First-principles data

Q: What does r2SCAN give for Ga₃B₃N₅As (#156) (at 2 gigapascals)?
A: The density of states within about 0.4 eV of the Fermi level is 0.110 states/eV per atom.

Q: What does r2SCAN give for stage-1 RbC₈ (at 4 gigapascals) (remark: doubtful)?
A: The density of states within about 0.4 eV of the Fermi level is 0.167 states/eV per atom.

Q: What does PBE give for TiTaO₄ (#65) (-1% uniaxial deformation along [010])?
A: The volume is 11.4 Å³/atom.

Q: What does PBEsol give for TaNO (#12) (+1.5% uniaxial deformation along [010])?
A: The lattice constant a is 12.97 Å, the lattice constant b is 3.924 Å, the lattice constant c is 6.681 Å, the density is 8.643 g/cm³, the mean distance to the nearest neighbour is 1.953 Å and the shortest distance from N to its first shell of neighbours is 1.917 Å.
Experimentally, TaNO (C2/m) has a = 12.931, b = 3.874, c = 6.698 Å (powder X-ray diffraction, on the paper's own axes).

Q: What does PET-OMat-S (machine-learned potential) give for NbMo₅N₆ (#12) (remark: without LO-TO splitting)?
A: The highest zone-center phonon is 588 cm-1.

Q: What does PBE give for InGaScAlO₆ (#8) (+3% uniaxial deformation along [010])?
A: The energy relative to the unstrained cell is 7.523 meV/atom and the uniaxial stress, positive in tension is 6.642 GPa.

Task: estimate the WC result for an isolated sheet of TiOBr.
Answer: work function 4.83 eV

Task: estimate the HSE06@PBE result for an isolated sheet of CdS.
Answer: calculated band gap 1.66 eV

Q: What does MACE-MPA-0 (machine-learned potential) give for Sr2Hf7O16 (R-3) (-2.25% biaxial strain in the (0001) plane)?
A: The energy relative to the unstrained cell is 13.67 meV/atom and the mean in-plane stress, positive in tension is -7.847 GPa.

Task: estimate the revPBE result for Ta3NbC4 (Fmmm).
Answer: density of states within about 0.4 eV of the Fermi level 0.315 states/eV per atom

Q: What does RPBE+D3 give for ZnTe (at 4 gigapascals)?
A: The calculated smallest direct gap is 1.613 eV.
Measurements on ZnTe (sphalerite, F-43m) at ambient pressure find a band gap of 2.25 eV (at Γ).

Q: What does PBEsol give for Pt₃Pd (#65) (uniaxial [100] strain of +1%, laterally clamped)?
A: The mean distance to the nearest neighbour is 2.755 Å, the shortest distance from Pd to its first shell of neighbours is 2.755 Å and the longest distance from Pd to its first shell of neighbours is 2.797 Å.

Q: What does AM05 give for HfZr₂SiO₈ (#12) (-1% uniaxial deformation along [100])?
A: The calculated band gap is 2.57 eV.

Q: What does PBEsol give for rock-salt InN (lattice fixed to that of ScN)?
A: The mean distance to the nearest neighbour is 2.236 Å and the mean distance from the In site to its 6 nearest neighbours is 2.236 Å.

Q: What does PBE give for Hf₂ZrV (#44)?
A: The magnetic moment is 0.43 μB/atom.

Task: estimate the PBEsol result for TaRu (#123) (at 3 gigapascals).
Answer: lattice constant a 3.017 Å, lattice constant c 3.359 Å, density 15.31 g/cm³, mean distance to the nearest neighbour 2.715 Å and mean distance from the Ta site to its 14 nearest neighbours 2.894 Å
When TaRu (L1_0, P4/mmm) at ambient pressure is measured, the density is 14.83 g/cm³. When TaRu (P4/mmm) at ambient pressure is measured, a = 3.02, c = 3.37 Å (diffraction).

Q: What does PBEsol give for Cu₄In₃Sn (#25) (-2% uniaxial deformation along [100])?
A: The density of states within about 0.2 eV of the Fermi level is 0.297 states/eV per atom, the energy relative to the unstrained cell is 1.370 meV/atom and the uniaxial stress, positive in tension is -1.142 GPa.

Task: estimate the r2SCAN result for FeIr₂Sn₃ (#65).
Answer: density of states within about 0.2 eV of the Fermi level 0.548 states/eV per atom, spin polarisation near the Fermi level -5.73 % and largest spin moment on one atom 2.401 μB

Q: What does PBEsol give for ordered Nb₀.₅Ta₀.₅ (#65)?
A: The density of states within about 0.2 eV of the Fermi level is 1.381 states/eV per atom and the mean Fermi velocity is 5.451 10⁵ m/s.

Q: What does PBE+D3(BJ) give for W3MoS8 (P-6m2) (+0.5% uniaxial strain along [1-100]) (remark: without LO-TO splitting)?
A: The highest zone-center phonon is 466 cm-1.

Q: What does LDA give for ordered K₀.₇₅Rb₀.₂₅F (#65)?
A: The calculated smallest direct gap is 5.427 eV.

Q: What does PBEsol give for MgPb2S2Se (P3m1)?
A: The formation energy is -0.63 eV/atom.

Q: What does PET-OMat-S (machine-learned potential) give for FePt₃Ni₂ (#10) (under biaxial strain of +0.8% in the (001) plane)?
A: The energy relative to the unstrained cell is 2.324 meV/atom and the mean in-plane stress, positive in tension is 0.228 GPa.

Q: What does PET-MAD-S 1.6 (machine-learned potential) give for SnCSi₆ (#160)?
A: The shear modulus (Hill average) is 56.22 GPa, the Young's modulus (Hill average) is 141.1 GPa, the elastic constant C11 is 176.9 GPa, the elastic constant C12 is 58.65 GPa, the elastic constant C13 is 50.94 GPa and the elastic constant C33 is 187.1 GPa.

Task: estimate the HSE06@PBE result for ordered Ga₀.₈₇₅Al₀.₁₂₅P₀.₃₇₅As₀.₆₂₅ (#8) (+1.5% uniaxial deformation along [001]).
Answer: calculated band gap 1.42 eV

Q: What does HSE06@PBE give for PbPSe3 (P21/c)?
A: The calculated smallest direct gap is 2.551 eV.

Q: What does PBEsol give for Sc₂Fe₁₇C₃ (#166)?
A: The density of states within about 0.4 eV of the Fermi level is 1.064 states/eV per atom, the spin polarisation near the Fermi level is -6.06 % and the largest spin moment on one atom is 2.322 μB.

Task: estimate the MACE-MPA-0 (machine-learned potential) result for ScGaO₃ (#161).
Answer: volume 11.0 Å³/atom

Q: What does PET-MAD-S 1.6 (machine-learned potential) give for In₂CTe (#160)?
A: The volume is 24.8 Å³/atom.

Task: estimate the PBEsol result for an isolated sheet of TaSnS₃Se (both in-plane lattice constants changed by +1%).
Answer: density of states within about 0.2 eV of the Fermi level 0.387 states/eV per atom, energy relative to the unstrained cell 1.651 meV/atom and mean in-plane stress, positive in tension 0.690 N/m

Task: estimate the PBE result for Ca₅Fe₂As₆ (#55).
Answer: volume 23.7 Å³/atom

Task: estimate the SCAN result for FeCoNi (#156).
Answer: magnetic moment 1.76 μB/atom
When Fe0.333Co0.333Ni0.333 (alloy, Fm-3m) is measured, the saturation moment per atom is 1.702 μB (5 K, SQUID magnetometry).